| Crystal | Symmetry | Method | K_0 [GPa] | expt. |
|---|---|---|---|---|
| K3NaTe2O8 | P-3m1 | MACE-MPA-0 (machine-learned potential) | 28 | - |
| Ca6SnGeO2 | Fm-3m | MACE-MPA-0 (machine-learned potential) | 61 | - |
| ZnInGaTe4 | I-4 | SevenNet-l3i5 (machine-learned potential) | 28 | - |
| Li2HCl | R-3m | DFT (PBEsol) | 33 | - |
| PdPtSiGe | Pmc21 | MACE-MPA-0 (machine-learned potential) | 144 | - |
| ordered Ga2Te2.5S0.5 | P1 | DFT (PBE) | 21 | - |
| Si3C2Ge | P21 | MACE-MPA-0 (machine-learned potential) | 143 | - |
| Li2AlInSe4 | I-4 | DFT (PBEsol) | 37 | - |
| ordered AlAs0.25P0.75 | P-43m | GFN1-xTB (tight binding) | 70 | - |
| K2Na2PCl | Pmn21 | PET-OMat-S (machine-learned potential) | 13 | - |
| Cu3NiAl4 | Im-3m | DFT (PBE) | 131 | - |
| Na4SiGeSO5 | Cm | SevenNet-l3i5 (machine-learned potential) | 46 | - |
| Sb4SeS3I4 | Pm | PET-OMat-S+D3(BJ) (machine-learned potential) | 21 | - |
| FeCoNi | I4mm | MEAM (force field) | 193 | FeCoNi (alloy, Fm-3m): bulk modulus 177 GPa (from single-crystal sound velocities) |
| Lu2GaAlO6 | C2/m | SevenNet-0 (machine-learned potential) | 165 | - |
| ordered Ta0.5Nb0.5B | Amm2 | SevenNet-l3i5 (machine-learned potential) | 259 | - |
| WIrO4 | Cmmm | DFT (PBEsol) | 293 | - |
| Cd2Zn2SeS3 | Fmm2 | PET-OMat-S+D3(BJ) (machine-learned potential) | 64 | - |
| LaMnAs | P4/nmm | DFT (PBEsol) | 55 | - |
| In3Al2PAs4 | R3m | DFT (PBE) | 57 | - |
| ZrPI | P3m1 | PET-OMat-S+D3(BJ) (machine-learned potential) | 28 | - |
| HfSiC2 | P3m1 | DFT-LDA | 180 | - |
| L12 PdAu3 | Pm-3m | r2SCAN meta-GGA | 161 | - |
| Ti4Al3Si5 | Cm | DFT (PBEsol) | 129 | - |